First-principles data

Crystal & Symmetry & Case & Functional & Atomic volume [Å3/atom] & measured \\
\hline
zinc-blende AlP & F-43m & +2% biaxial strain in the (001) plane & GGA-PBEsol & 20.8 & - \\
Heusler InPd2Y & - & - & PET-OMAD-S (machine-learned potential) & 18.7 & - \\
rock-salt yttrium monosulfide & Fm-3m & - & AM05 & 20.4 & volume 20.65 Å³/atom (diffraction) \\
chalcopyrite LiInTe2 & I-42d & - & LDA & 31.1 & - \\
L12 LuAl3 & Pm-3m & - & r²SCAN & 18.0 & - \\
δ-Ni2Al3 & P-3m1 & at p = 4 GPa & EAM (force field) & 13.0 & - \\
Zn2STe & P-4m2 & +2.4% biaxial strain in the (001) plane & LDA & 23.2 & - \\
fluorite-type cobalt disilicide & - & at p = 4 GPa & GGA-PBE & 12.6 & CoSi2 (Fm-3m) at ambient pressure: volume 12.87 Å³/atom (diffraction) \\
rock-salt LaS & Fm-3m & at 0.5 GPa & PBE+D3 & 24.6 & LaS (Fm-3m) at ambient pressure: volume 24.24 Å³/atom (diffraction) \\
wurtzite InN & P63mc & +2.4% uniaxial strain along [11-20] & PBE+SOC & 16.2 & unstrained InN (P63mc): volume 15.39 Å³/atom (diffraction) \\
Al2CuRu & P4/mmm & - & r2SCAN+SOC & 13.1 & - \\
Zn2CdSSe2 & I-4m2 & - & PET-OMat-S (machine-learned potential) & 24.3 & - \\
cubic zinc telluride & - & uniaxially strained by +2% along [111] & PET-MAD-S 1.6 (machine-learned potential) & 28.8 & unstrained ZnTe (F-43m): volume 28.22 Å³/atom (diffraction) \\
Ru3Mo & P-6m2 & - & r²SCAN & 14.0 & - \\
AlScN2 & P4/mmm & uniaxially strained by +1.2% along [110] & GGA-PBEsol & 10.0 & - \\
hcp osmium & - & - & r²SCAN & 14.0 & volume 13.98 Å³/atom (diffraction) \\
β-lithium aluminide & - & - & GGA-PBEsol & 15.8 & - \\
CuAu-ordered GaAlAs2 & P-4m2 & - & GFN1-xTB (tight binding) & 22.8 & - \\
SnSi5 & I-4m2 & +1.5% biaxial strain in the (001) plane & LAK & 23.2 & - \\
Ca2AsBr & R-3m & - & PBEsol+D3 & 26.5 & - \\
GeSi3 & P-4m2 & +1.2% (110) biaxial strain & Tersoff (force field) & 20.9 & - \\
boron nitride (BN) & F-43m & at p = 20 GPa & GGA-PBE & 5.7 & BN (F-43m) at ambient pressure: volume 5.91 Å³/atom (diffraction) \\
ZnAuAs & F-43m & - & GGA-PBEsol & 19.1 & - \\
potassium iodide (KI) & Fm-3m & at p = 2 GPa & PET-OMAD-S (machine-learned potential) & 37.8 & KI (Fm-3m) at ambient pressure: volume 43.78 Å³/atom (diffraction) \\